At the r²SCANh level, K₇PbPdTa₇O₂₄ (R3m) shows a volume of 12.6 Å³/atom.

At the r2SCAN meta-GGA level, Ac₅Ni₂Pd₂In (Cmcm) shows a volume of 28.9 Å³/atom.

At the r2SCAN meta-GGA level, LaRhGeO₅ (Pbam) shows a volume of 12.2 Å³/atom.

According to DFT (PBEsol), MoP₂ (Pm) has a volume of 16.0 Å³/atom.

According to r2SCAN meta-GGA, TaNb₂C₂ (R3̄m) has a volume of 12.9 Å³/atom.

According to r2SCAN meta-GGA, Sc₄CoNi₄Si (P4/m) has a volume of 14.6 Å³/atom.

According to r2SCAN meta-GGA, Ti4GeC3 (R-3m) has a volume of 11.8 Å³/atom.

At the r2SCAN meta-GGA level, Ti₃OsSi₃ (Cmcm) shows a volume of 14.8 Å³/atom.

At the r2SCAN meta-GGA level, Mg7Cd5O12 (P-3m1) shows a volume of 10.9 Å³/atom.

At the r2SCAN meta-GGA level, Ca₁₂Sb₃(BO₃)₄As (P6₃/mmc) shows a volume of 17.9 Å³/atom.

According to r2SCAN meta-GGA, NaLaTi₂O₆ (Cmcm) has a volume of 11.6 Å³/atom.

At the r2SCAN meta-GGA level, La₃Th₂Si₃C (P6₃/mcm) shows a volume of 26.0 Å³/atom.

At the HSE06 hybrid DFT level, BaSr3Ti4O12 (Im-3m) shows a volume of 12.0 Å³/atom.

At the r2SCAN meta-GGA level, Pd₂Cu (P6₃/mmc) shows a volume of 13.9 Å³/atom.

According to r2SCAN meta-GGA, Ba₂BiInO₆ (C2/m) has a volume of 15.2 Å³/atom.

At the r2SCAN meta-GGA level, Hf₆Sn₃C₄ (P6₃/mmc) shows a volume of 16.4 Å³/atom.

At the r²SCAN+rVV10 level, orthorhombic Ca₃AsN shows a volume of 21.1 Å³/atom. In experiments on Ca3AsN (Pnma), the volume is 21.45 Å³/atom (diffraction).

At the r2SCAN meta-GGA level, Zr₆Ge₅ (Ibam) shows a volume of 19.3 Å³/atom.

At the r²SCAN+rVV10 level, K₃CaY₃Sc₆Ni₆Bi₈Se₃ (P3m1) shows a volume of 25.6 Å³/atom.

At the r2SCAN meta-GGA level, Ta₄Pb (P4/nmm) shows a volume of 20.7 Å³/atom.

At the r²SCAN+rVV10 level, Mg₂HfTe₄ (Cmmm) shows a volume of 29.1 Å³/atom.

At the HSE06 hybrid DFT level, Zn₂P₂O₇ (C2/c) shows a volume of 11.4 Å³/atom. Experiment gives it a volume of 10.96 Å³/atom (diffraction).

According to r2SCAN meta-GGA, Re₃Ni₂Ir (Pmma) has a volume of 13.2 Å³/atom.

According to r²SCAN+rVV10, OsPt₃Sb₃As₃Te₂ (R3) has a volume of 20.9 Å³/atom.